Computed values

monoclinic NaCu₃S₂ (C2/m) / PBEsol / E_form -0.44 eV per atom
rhombohedral LaYAl₂O₆ (R32) / MACE-MPA-0+D3(BJ) (machine-learned potential) / E_form -3.56 eV per atom
tetragonal InAl₂NP₂ (I4̄m2) / r2SCAN (remark: doubtful: it includes the strain energy of another functional's geometry) / E_form -0.60 eV per atom
monoclinic RuCo₃NiSi₁₀ (Cm) / PBEsol / E_form -0.52 eV per atom
CdHgMn2S4 (P3m1) / PET-OMat-S (machine-learned potential) (remark: not the ground state) / E_form -0.46 eV per atom
monoclinic ordered Sn₀.₈₇₅Ge₀.₁₂₅O (Cm) / PW91 (remark: doubtful: it includes the strain energy of another functional's geometry) / E_form -1.14 eV per atom
orthorhombic Sb₂WSe₆ (Aea2) / PBEsol / E_form -0.06 eV per atom
cubic Hf₃InN₄ (Pm3̄m) / r2SCAN / E_form -1.26 eV per atom
B20 MnSi (P2₁3) / PBE / E_form -0.48 eV per atom; vs observed: formation enthalpy = -60 kJ/mol
cubic ordered RbTa₀.₅Nb₀.₅O₃ (Fm3̄m) / LDA (remark: doubtful: it includes the strain energy of another functional's geometry) / E_form -2.90 eV per atom
tetragonal Sr₂HfPbO₆ (P4/mmm) / LDA (remark: doubtful: it includes the strain energy of another functional's geometry) / E_form -2.84 eV per atom
orthorhombic Sn₂TiSiO₈ (Cmm2) / LDA (remark: doubtful: it includes the strain energy of another functional's geometry) / E_form -2.56 eV per atom
rhombohedral ordered PbS₀.₅Se₀.₅ (R3̄m) / PBEsol / E_form -0.54 eV per atom
pyrite-type RuTe₂ / SevenNet-l3i5 (machine-learned potential) / E_form -0.35 eV per atom; vs observed: formation enthalpy = -121.1 kJ/mol (powder, 298.15 K, Knudsen effusion mass spectrometry at 860-1030 K)
cubic TiNbC₂ (Fd3̄m) / r2SCAN / E_form -0.91 eV per atom
trigonal Pt₂Cu₃ (P3̄m1) / AM05 / E_form 0.24 eV per atom
monoclinic TaMo₇ (C2/m) / MACE-MPA-0 (machine-learned potential) / E_form -0.06 eV per atom
CuY3S3TeSe (P-6) / PBEsol / E_form -1.19 eV per atom
cubic PtSi (F4̄3m) / PBEsol / E_form -0.36 eV per atom; vs observed: PtSi (Pnma): formation enthalpy = -120 kJ/mol (298.15 K)
monoclinic ordered In₀.₄Ga₀.₂Al₀.₄As (Cm) / SCAN (remark: doubtful: it includes the strain energy of another functional's geometry) / E_form -0.43 eV per atom
Sr2InTaO6 (P21/c) / LDA (remark: doubtful: it includes the strain energy of another functional's geometry) / E_form -3.14 eV per atom
orthorhombic ordered PbZr₀.₅Ti₀.₅O₃ (Pmm2) / SevenNet-0 (machine-learned potential) / E_form -2.39 eV per atom
BaFe2HfO6 (R3) / PBE (remark: doubtful: it includes the strain energy of another functional's geometry) / E_form -2.24 eV per atom
monoclinic ordered InP₀.₂As₀.₈ (Cm) / PBE+SOC (remark: doubtful: it includes the strain energy of another functional's geometry) / E_form -0.26 eV per atom
rhombohedral LiPO₃ (R3m) / SevenNet-l3i5+D3(BJ) (machine-learned potential) / E_form -1.97 eV per atom; vs observed: LiPO3 (monoclinic, P2/c): formation enthalpy = -1254.8 kJ/mol (298 K)
In4As3Sb (Pc) / PET-OMat-S (machine-learned potential) / E_form -0.19 eV per atom
tetragonal ordered CdTe₀.₂₅Se₀.₅S₀.₂₅ (P4̄2m) / PET-OMat-S+D3(BJ) (machine-learned potential) / E_form -0.52 eV per atom
cubic Ge₃N₄ (I4̄3d) / PBE (remark: doubtful: it includes the strain energy of another functional's geometry) / E_form 0.10 eV per atom; vs observed: Ge3N4 (phase not stated): formation enthalpy = -68.2 kJ/mol (298 K)
hexagonal WTiS₂Te₂ (P6̄m2) / PBE+D3(BJ) / E_form -0.68 eV per atom
orthorhombic Na₄Au₂CTe (Amm2) / PBE+D3(BJ) / E_form -0.05 eV per atom
tetragonal Pb₂BiNbO₆ (P4/mmm) / LAK (remark: doubtful: it includes the strain energy of another functional's geometry) / E_form -1.67 eV per atom
rhombohedral ScNb (R3̄m) / PET-OMAD-S (machine-learned potential) / E_form 0.21 eV per atom